Q: What does PBEsol give for Na2PtH4 (I4/mmm) (-1.5% biaxial strain in the (100) plane)?
A: The lattice constant c is 6.547 Å, the D_calc is 4.654 g/cm^3, the ⟨d_NN⟩ is 1.879 Å, the shortest bond length from Pt to its first coordination sphere is 1.649 Å, the maximum distance from Pt to its first-shell neighbors is 1.649 Å and the ε_zz (z normal to the (100) plane) is 0.725 %.
Experimentally, unstrained Na2PtH4 (I4/mmm) has a = 5.27, c = 6.8 Å (diffraction).

Q: What does PBE give for C₅Si₄Sn (R3m)?
A: The B_0 is 188 GPa.

Task: estimate the LDA result for O₅SiZn₃ (P4/nmm) (remark: doubtful).
Answer: hole effective mass m_h* harmonically averaged over directions 1.429 m_0

Task: estimate the PBE result for Cu₆PtRh (P6̄m2).
Answer: cell parameter a 5.279 Å, lattice constant c 4.273 Å, D_calc 10.94 g/cm^3, ⟨d_NN⟩ 2.608 Å, shortest bond length from Cu to its first coordination sphere 2.586 Å and maximum distance from Cu to its first-shell neighbors 2.693 Å

Task: estimate the RPBE result for MgOSe (R3).
Answer: effective mass of electrons 0.89 m_0

Q: What does r²SCAN give for Al₃Co₂CuW₂ (Pmmm)?
A: The density of states N(E) averaged over approximately E_F ± 0.2 eV is 0.737 states/eV per atom.

Task: estimate the LDA result for Ni.
Answer: magnetization M 0.60 μB/atom
Experiment gives it a saturation moment per atom of 0.6 μB (bulk).

Q: What does r²SCAN+D3(BJ) give for Mo₄S₅Se₃ (Cm) (-3.6% biaxial strain in the (100) plane)?
A: The hole effective mass m_h* harmonically averaged over directions is 1.079 m_0, the ΔE vs. the undeformed cell is 44.14 meV atom⁻¹ and the average in-plane normal stress (+ tensile, − compressive) is -10.81 GPa.